As measured, YAu2 (I4/mmm) has a formation enthalpy of -253.8 kJ/mol (high-temperature direct synthesis calorimetry). YAu2 (space group I4/mmm) was studied in LDA (remark: doubtful: it includes the strain energy of another functional's geometry), where its formation energy from the elements equals -0.9 eV atom⁻¹.
Within MACE-MPA-0 (machine-learned potential), Ir4Sn3Pb (space group Imm2) is found to have a bulk elastic modulus of 157 GPa.